Computed values

Au2AgZn (P4/mmm), at 9 GPa / PBEsol (remark: without LO-TO splitting) / highest-frequency Γ mode without LO–TO splitting: 203 cm-1
Hf1 N4 Nb1 Zr2 (P3m1, No. 156) / PET-OMat-S (machine-learned potential) / bulk elastic modulus: 252 GPa
Ta4TiVN6 (P-6) / MACE-MPA-0 (machine-learned potential) (remark: without LO-TO splitting) / highest-frequency Γ mode without LO–TO splitting: 557 cm-1
C6 K2 N6 Os1 Zn1 (Fm-3m, No. 225) / r2SCAN / volume per atom: 18.6 Å³/atom
Al5 As3 Ga2 P4 (R3m, No. 160) / HSE06 (remark: doubtful: it includes the strain energy of another functional's geometry) / heat of formation: -0.63 eV per atom
Ag1 Cu1 Sr2 (P4/mmm, No. 123) / PBEsol / bulk elastic modulus: 34 GPa
B2 Eu1 (I4/mmm, No. 139) / PET-OMat-S (machine-learned potential) (remark: not the ground state) / volume per atom: 18.0 Å³/atom
ordered KLiS0.5Se0.5 (P4mm, No. 99) / PET-MAD-S 1.6 (machine-learned potential) / Hill shear modulus: 16.23 GPa / Young's modulus (Voigt–Reuss–Hill average): 40.52 GPa / elastic stiffness coefficient c11: 54.65 GPa / elastic stiffness coefficient c12: 10.34 GPa / elastic stiffness coefficient c13: 18.50 GPa / elastic stiffness coefficient c33: 38.29 GPa
Sn2Cd3STe4 (R3m) / rMS-RPBEl / heat of formation: -0.29 eV per atom
GaAl3As2Sb2 (P3m1), +3.38% shear strain between [0001] and [11-20] / MS1 (remark: doubtful: the gap is so narrow that the bands may be crossed or inverted) / calculated minimum direct energy gap: 0.043 eV
Zr2NbCo2 (Immm) / OFR2 / DOS near E_F (about ±0.2 eV): 0.916 states/eV per atom
Mg3Zn5Ge4 (P-43m) / LDA / volume per atom: 18.1 Å³/atom
L10 VPt / MS2 / DOS near E_F (about ±0.2 eV): 0.617 states/eV per atom / Fermi-surface average of v_F: 4.937 10⁵ m/s
Ir2 Pt1 Sc4 (R-3m, No. 166) / MACE-MPA-0 (machine-learned potential) (remark: without LO-TO splitting) / highest-frequency Γ mode without LO–TO splitting: 237 cm-1
I1 La1 O1 (P4/nmm, No. 129) / HSE06+D3(BJ) / calculated minimum direct energy gap: 4.626 eV [measured: optical gap 4.82 eV (powder, diffuse reflectance edge)]
N4 Ti3 (R-3m, No. 166) / PET-OMat-S (machine-learned potential) / Hill shear modulus: 71.91 GPa / Young's modulus (Voigt–Reuss–Hill average): 194.0 GPa / elastic stiffness coefficient c11: 397.6 GPa / elastic stiffness coefficient c12: 177.1 GPa / elastic stiffness coefficient c13: 144.6 GPa / elastic stiffness coefficient c33: 257.5 GPa